DFT results

orthorhombic AlWMo in #44, at 8 GPa by PBE => maximum first-shell Mo–neighbour separation r_max 2.865 Å, relative change in volume ΔV/V0 -3.404 %
Ba2ZrTiO6 in Amm2, +1% biaxial strain in the (100) plane by rigid-ion Morse (force field) (remark: doubtful; without LO-TO splitting) => maximum zone-center phonon frequency (no LO-TO splitting) 820 1/cm
tetragonal NbVZn6 in #123 by SevenNet-0 (machine-learned potential) => Voigt–Reuss–Hill shear modulus 32.30 GPa, VRH Young's modulus 88.73 GPa, second-order elastic constant C11 150.9 GPa, second-order elastic constant C12 106.1 GPa, second-order elastic constant C13 98.49 GPa, second-order elastic constant C33 145.7 GPa
kappa-Ga2O3 in Pna21 by CHGNet 0.3.0 (machine-learned potential) => average volume per atom 10.6 Å³/atom [lab value: Ga2O3 (C2/m): volume = 10.44 Å³/atom (273 K, diffraction)]
monoclinic GdInGa2O6 in #8 by PBE => average volume per atom 13.0 Å³/atom
cubic MgHgIn4S8 in #216 by PBEsol => average volume per atom 22.6 Å³/atom
rhombohedral ordered Mg0.6Zn0.4O in #166, ε_biax = -3% in the (0001) plane by r2SCAN => directional harmonic mean hole mass ⟨1/mh*⟩⁻¹ 1.188 m0
trigonal PbSi5C6 in #156 by GFN1-xTB (tight binding) => bulk modulus K 184 GPa